First-principles data

- Ba2HfZrO6 (P4/mmm), on the lattice of Sr2HfZrO6: DFT (r2SCAN) mean NN distance 2.234 Å, ⟨d_NN⟩ (Ba site, 12-fold coordination) 2.922 Å
- orthorhombic LiNaO₆Ta₂ (Cmmm): MACE-MPA-0 (machine-learned potential) ΔE_f -2.79 eV/atom
- TiSi (Cmmm), +1.5% biaxial strain in the (001) plane: DFT (PBE) (remark: doubtful) strain energy E_s 3.441 meV/atom
- Ruddlesden–Popper Sr3Ti2O7 (I4/mmm), +1% biaxial strain in the (001) plane: DFT (PBE) atomic volume 13.4 Å³ per atom; vs expt.: unstrained Sr3Ti2O7 (I4/mmm): volume = 12.92 Å³/atom (diffraction)
- monoclinic C₂N₂Se₂Sr (C2/c), in the unit cell of SrC₂N₂S₂: DFT (PBEsol) electron effective mass m* 1.34 m_0
- WMoN2 (P63/mmc), -0.75% biaxial strain in the (0001) plane: DFT (PBE) lowest zone-center optical phonon frequency (negative if imaginary) 76.69 1/cm
- Pb2FeNbO6 (Pmm2), spins ferromagnetic: DFT (PBEsol) magnetization M 0.32 μB per atom
- PtCo2Ni (P3m1): DFT (PBEsol) atomic volume 11.9 Å³ per atom
- PtSTe (F-43m): PW91 calculated E_g (direct) 0.803 eV
- MgSnZn2O4 (P-42m), +1.6% uniaxial strain along [001], other dimensions held: DFT (PBE) strain energy E_s 1.198 meV/atom
- trigonal CoTe₂Zn (P3̄m1), +0.75% [112̄0] uniaxial strain: RPBE atomic volume 21.3 Å³ per atom
- PTaO4 (Cmmm): DFT (PBEsol) arithmetic mean of the Voigt and Reuss shear moduli 155.8 GPa, polycrystalline Young's modulus (Hill) 394.5 GPa
- cubic AsSbSr₃ (Pm3̄m): revTPSS atomic volume 39.5 Å³ per atom
- olivine FeLiO₄P, +0.5% [100] uniaxial strain: DFT (PBEsol) (remark: not the ground state) lattice parameter along the a axis 10.28 Å, cell length b 5.958 Å, unit cell dimension c 4.674 Å, D_calc 3.660 g/cm³, mean NN distance 1.695 Å, distance from phosphorus to the closest atom in its first coordination shell 1.533 Å; vs expt.: FeLiO4P (Pnma): a = 10.324, b = 6.006, c = 4.69 Å (293 K, diffraction, on the paper's own axes); unstrained FeLiO4P (Pnma): density = 3.44 g/cm³
- orthorhombic MoNbW₂ (Imm2): DFT (PBE) maximum distance from W to its first-shell neighbors 2.797 Å
- CHf₂Sn MAX phase: optB88-vdW density of states N(E) averaged over approximately E_F ± 0.2 eV 0.356 states/eV per atom
- hexagonal N₃VW₂ (P6̄): PET-OMat-S (machine-learned potential) arithmetic mean of the Voigt and Reuss shear moduli 101.5 GPa, polycrystalline Young's modulus (Hill) 274.0 GPa, elastic constant C11 409.9 GPa, elastic constant C12 274.8 GPa, elastic constant C13 183.5 GPa, elastic constant C33 633.5 GPa
- rhombohedral As₃Ga₄In₃Sb₄ (R3m), -1.5% [0001] uniaxial strain: DFT (PBE) strain energy E_s 1.805 meV/atom, uniaxial normal stress (compression negative) -1.285 GPa
- hexagonal ordered Mo₀.₅W₀.₅S₂ (P6̄m2), -1% (0001) biaxial strain: GFN1-xTB (tight binding) (remark: doubtful: it relaxed to a cell whose proportions differ from the given one's by over 8%) lowest zone-center optical phonon frequency (negative if imaginary) 23.95 1/cm
- trigonal CdS (P3m1), +3% (0001) biaxial strain: DFT (r2SCAN) harmonic mean of the directional hole effective masses 0.411 m_0, strain energy E_s 12.98 meV/atom, ⟨σ_∥⟩ (tension positive) 2.831 GPa; vs expt.: unstrained CdS (wurtzite, P63mc): hole mass = 0.8 m_e
- trigonal Al₅As₆In (P3m1), under +3.6% shear between [11̄00] and [112̄0]: DFT (PBEsol) (remark: doubtful) total (electronic + ionic) dielectric constant 12.5
- trigonal ordered Mg₀.₃₇₅Cd₀.₆₂₅O (P3m1): MACE-MPA-0 (machine-learned potential) elastic constant C44 20.55 GPa, VRH Poisson's ratio 0.371, longitudinal sound speed in the polycrystalline material 4.925 km s⁻¹, transverse wave speed c_T in a polycrystalline solid 2.227 km s⁻¹, Debye characteristic temperature from elastic data 302.1 K
- orthorhombic AsBrPbSr (Pmm2): HSE06@PBE calculated E_g (direct) 1.622 eV
- monoclinic ordered Ge₁.₅Si₁.₅N₄ (Pm): DFT (PBE) lattice parameter along the a axis 7.871 Å, cell length b 3.016 Å, unit cell dimension c 7.901 Å, D_calc 4.222 g/cm³, mean NN distance 1.772 Å, angle between the a and c axes of the conventional cell 119.7 °
- orthorhombic GeSeSnTe (Amm2): DFT (PBE) ΔE_f -0.24 eV/atom
- trigonal HfMo₃N₆Ti₂ (P3m1): DFT (PBEsol) ΔE_f -1.13 eV/atom
- ZrVSi2 (Pmc21): DFT (PBE) D_calc 5.253 g/cm³, mean NN distance 2.508 Å, lattice parameter along the a axis 3.713 Å, cell length b 5.087 Å, unit cell dimension c 6.639 Å, ⟨d_NN⟩ (V site, 7-fold coordination) 2.666 Å
- CdGe2SiTe5 (P3m1), -2.4% biaxial strain in the (0001) plane, other dimensions held: DFT (LDA) density of states N(E) averaged over approximately E_F ± 0.2 eV 0.556 states/eV per atom, ⟨σ_∥⟩ (tension positive) -3.334 GPa
- hexagonal MoTaTe₄ (P6̄m2): DFT (LDA) atomic volume 24.2 Å³ per atom
- trigonal Ga₄SSeTe₂ (P3m1): PBE+D3(BJ) elastic constant C33 34.28 GPa, elastic constant C44 10.36 GPa, VRH Poisson's ratio 0.254
- cubic Br₆K₂Sn (Fm3̄m), in the unit cell of K₂SeBr₆: DFT (PBEsol) (remark: doubtful) harmonic mean of the directional hole effective masses 0.938 m_0
- 4H-Si: GFN1-xTB (tight binding) (remark: without LO-TO splitting) maximum zone-center phonon frequency (no LO-TO splitting) 439 1/cm; vs expt.: Si (diamond, Fd-3m): highest zone-centre phonon = 520.2 cm⁻¹ (single crystal, 298 K, Raman scattering)